{"formula": "SrGdSi4N7", "sg": "P63mc", "xc": "PBE+U", "unit-cell parameter a [angstrom]": 6.090, "c-axis length [angstrom]": 9.944}
{"formula": "geikielite (magnesium titanate)", "sg": "R-3", "xc": "GGA-PBEsol", "unit-cell parameter a [angstrom]": 5.050, "c-axis length [angstrom]": 13.85, "volumetric mass density [g/cm³]": 3.913, "average nearest-neighbour interatomic distance [angstrom]": 1.901, "d_min(Ti–first shell) [angstrom]": 1.865, "longest Ti–X distance (X = first-shell neighbor) [angstrom]": 2.095, "observed": "a = 5.054, c = 13.905 Å (geikielite, powder, 298 K, after cooling from 890 C, X-ray diffraction), density 3.91 g/cm³ (298 K)"}
{"formula": "intermetallic TiWNi4", "sg": "C2/m", "case": "(010) plane strained biaxially by +2%", "xc": "GGA-PBE", "unit-cell parameter a [angstrom]": 8.733, "unit-cell edge length b [angstrom]": 2.689, "c-axis length [angstrom]": 7.059, "volumetric mass density [g/cm³]": 10.21, "average nearest-neighbour interatomic distance [angstrom]": 2.576, "d_min(W–first shell) [angstrom]": 2.597}
{"formula": "intermetallic CuZr", "sg": "Cm", "case": "(010) plane strained biaxially by +3%", "xc": "GGA-PBEsol", "unit-cell parameter a [angstrom]": 6.628, "unit-cell edge length b [angstrom]": 7.910, "c-axis length [angstrom]": 5.460, "volumetric mass density [g/cm³]": 7.410, "average nearest-neighbour interatomic distance [angstrom]": 2.601, "d_min(Zr–first shell) [angstrom]": 2.681, "observed": "unstrained CuZr (amorphous): density 7.404 g/cm³"}
{"formula": "Sr2TiSnO6 (strontium titanium tin oxide)", "sg": "P4mm", "xc": "LDA", "unit-cell parameter a [angstrom]": 5.565, "c-axis length [angstrom]": 3.985, "volumetric mass density [g/cm³]": 5.891, "average nearest-neighbour interatomic distance [angstrom]": 2.079}
{"formula": "chromium(II,III) fluoride", "sg": "C2/c", "xc": "GGA-PBEsol", "unit-cell parameter a [angstrom]": 7.887, "unit-cell edge length b [angstrom]": 7.375, "c-axis length [angstrom]": 7.087, "volumetric mass density [g/cm³]": 3.742, "average nearest-neighbour interatomic distance [angstrom]": 1.914, "conventional-cell β [°]": 121.1, "observed": "a = 7.773, b = 7.54, c = 7.44 Å (single crystal, 295 K, single-crystal diffraction, on the paper's own axes)"}
{"formula": "Ge2Si9C", "sg": "P3m1", "xc": "GGA-PBEsol", "unit-cell parameter a [angstrom]": 3.754, "c-axis length [angstrom]": 18.49, "volumetric mass density [g/cm³]": 3.017, "average nearest-neighbour interatomic distance [angstrom]": 2.250}
{"formula": "ZrMnSi (zirconium manganese silicide)", "sg": "Pnma", "case": "ISPIN = 1", "xc": "GGA-PBEsol", "unit-cell parameter a [angstrom]": 6.409, "unit-cell edge length b [angstrom]": 4.028, "c-axis length [angstrom]": 6.859, "volumetric mass density [g/cm³]": 6.536, "average nearest-neighbour interatomic distance [angstrom]": 2.467}
{"formula": "ZrO2", "sg": "Pca21", "case": "-1.2% biaxial strain in the (100) plane", "xc": "GGA-PBE", "unit-cell parameter a [angstrom]": 5.368, "unit-cell edge length b [angstrom]": 5.037, "c-axis length [angstrom]": 5.067, "volumetric mass density [g/cm³]": 5.974, "average nearest-neighbour interatomic distance [angstrom]": 2.065, "d_min(Zr–first shell) [angstrom]": 2.034, "observed": "ZrO2 (Pca21): a = 5.26, b = 5.068, c = 5.077 Å (diffraction, on the paper's own axes); unstrained ZrO2 (baddeleyite, P21/c): density 5.89 g/cm³"}
{"formula": "GeBiSbTe4", "sg": "I-4m2", "xc": "GGA-PBE", "unit-cell parameter a [angstrom]": 6.180, "c-axis length [angstrom]": 12.15, "volumetric mass density [g/cm³]": 6.541, "average nearest-neighbour interatomic distance [angstrom]": 3.047}
{"formula": "Ga2AlAs3 (gallium aluminum arsenide)", "sg": "Imm2", "case": "(001) plane strained biaxially by +0.75%", "xc": "r²SCAN", "unit-cell parameter a [angstrom]": 4.044, "unit-cell edge length b [angstrom]": 12.12, "c-axis length [angstrom]": 5.628, "volumetric mass density [g/cm³]": 4.709, "average nearest-neighbour interatomic distance [angstrom]": 2.460, "d_min(Al–first shell) [angstrom]": 2.459}
{"formula": "Hf3SnS8", "sg": "P-3m1", "case": "+3% biaxial strain in the (0001) plane", "xc": "PBE+D3(BJ)", "unit-cell parameter a [angstrom]": 3.723, "c-axis length [angstrom]": 22.74, "volumetric mass density [g/cm³]": 5.538, "average nearest-neighbour interatomic distance [angstrom]": 2.572, "d_min(S–first shell) [angstrom]": 2.563, "longest S–X distance (X = first-shell neighbor) [angstrom]": 2.597}
{"formula": "Mo3VS2Te6", "sg": "Pmm2", "case": "(010) plane strained biaxially by +3%", "xc": "rev-vdW-DF2", "unit-cell parameter a [angstrom]": 3.555, "unit-cell edge length b [angstrom]": 13.47, "c-axis length [angstrom]": 6.148, "volumetric mass density [g/cm³]": 6.593, "average nearest-neighbour interatomic distance [angstrom]": 2.622, "d_min(Te–first shell) [angstrom]": 2.680}
{"formula": "ScIn3C3 (scandium indium carbide)", "sg": "P-6m2", "xc": "r²SCAN", "unit-cell parameter a [angstrom]": 3.804, "c-axis length [angstrom]": 9.988, "volumetric mass density [g/cm³]": 5.646, "average nearest-neighbour interatomic distance [angstrom]": 2.167}
{"formula": "NbMoS3Se", "sg": "P3m1", "case": "at 6 GPa", "xc": "r2SCAN+D3(BJ)", "unit-cell parameter a [angstrom]": 3.226, "c-axis length [angstrom]": 23.42, "volumetric mass density [g/cm³]": 5.726, "average nearest-neighbour interatomic distance [angstrom]": 2.433, "d_min(S–first shell) [angstrom]": 2.390, "longest S–X distance (X = first-shell neighbor) [angstrom]": 2.439}
{"formula": "AlGa3As4 (aluminum gallium arsenide)", "sg": "P1", "case": "Cm site ordering, fraction of unlike pairs = 42%", "xc": "LDA", "unit-cell parameter a [angstrom]": 3.970, "unit-cell edge length b [angstrom]": 6.877, "c-axis length [angstrom]": 7.653, "volumetric mass density [g/cm³]": 4.980, "average nearest-neighbour interatomic distance [angstrom]": 2.435}
{"formula": "Na2NiInF7 (sodium nickel indium fluoride)", "sg": "Imma", "xc": "PBE+U", "unit-cell parameter a [angstrom]": 7.508, "unit-cell edge length b [angstrom]": 10.66, "c-axis length [angstrom]": 7.671}
{"formula": "theta-aluminum oxide", "case": "(001) plane strained biaxially by -1%", "xc": "GGA-PBE", "unit-cell parameter a [angstrom]": 11.81, "unit-cell edge length b [angstrom]": 2.912, "c-axis length [angstrom]": 5.698, "volumetric mass density [g/cm³]": 3.561, "average nearest-neighbour interatomic distance [angstrom]": 1.796, "d_min(O–first shell) [angstrom]": 1.763, "observed": "Al2O3 (C2/m): a = 11.854, b = 2.904, c = 5.622 Å (neutron powder diffraction, on the paper's own axes); unstrained Al2O3 (θ, C2/m): density 3600 kg/m³ (approximate value)"}
{"formula": "SrHfP2 (strontium hafnium phosphide)", "sg": "R-3m", "xc": "GGA-PBEsol", "unit-cell parameter a [angstrom]": 3.851, "c-axis length [angstrom]": 20.42, "volumetric mass density [g/cm³]": 6.231, "average nearest-neighbour interatomic distance [angstrom]": 2.726, "d_min(Hf–first shell) [angstrom]": 2.643, "longest Hf–X distance (X = first-shell neighbor) [angstrom]": 2.643}
{"formula": "Pb2CoZnS4", "sg": "P4/mmm", "case": "at 2 GPa", "xc": "GGA-PBEsol", "unit-cell parameter a [angstrom]": 4.389, "c-axis length [angstrom]": 9.597, "volumetric mass density [g/cm³]": 5.990, "average nearest-neighbour interatomic distance [angstrom]": 2.346, "d_min(Zn–first shell) [angstrom]": 2.116, "longest Zn–X distance (X = first-shell neighbor) [angstrom]": 2.116}
{"formula": "molybdenum ferrite", "sg": "Imma", "xc": "PBE+U", "unit-cell parameter a [angstrom]": 6.068, "unit-cell edge length b [angstrom]": 6.270, "c-axis length [angstrom]": 8.775}
{"formula": "Mo2SeS3", "case": "nanosheet, uniaxial strain of -1.6% parallel to the shortest primitive vector", "xc": "GGA-PBEsol", "unit-cell parameter a [angstrom]": 6.235, "unit-cell edge length b [angstrom]": 11.02, "average nearest-neighbour interatomic distance [angstrom]": 2.403, "out-of-plane distance between the outermost atoms [angstrom]": 3.453, "d_min(Se–first shell) [angstrom]": 2.509, "longest Se–X distance (X = first-shell neighbor) [angstrom]": 2.523}
{"formula": "CdZnSn2O6 (cadmium zinc tin oxide)", "sg": "R3", "xc": "GGA-PBEsol", "unit-cell parameter a [angstrom]": 5.415, "c-axis length [angstrom]": 14.42, "volumetric mass density [g/cm³]": 6.956, "average nearest-neighbour interatomic distance [angstrom]": 2.065}
{"formula": "AlGaMgO4 (aluminum gallium magnesium oxide)", "sg": "R3m", "xc": "GGA-PBEsol", "unit-cell parameter a [angstrom]": 3.146, "c-axis length [angstrom]": 25.32, "volumetric mass density [g/cm³]": 4.247, "average nearest-neighbour interatomic distance [angstrom]": 1.928, "d_min(Al–first shell) [angstrom]": 2.027, "longest Al–X distance (X = first-shell neighbor) [angstrom]": 2.034}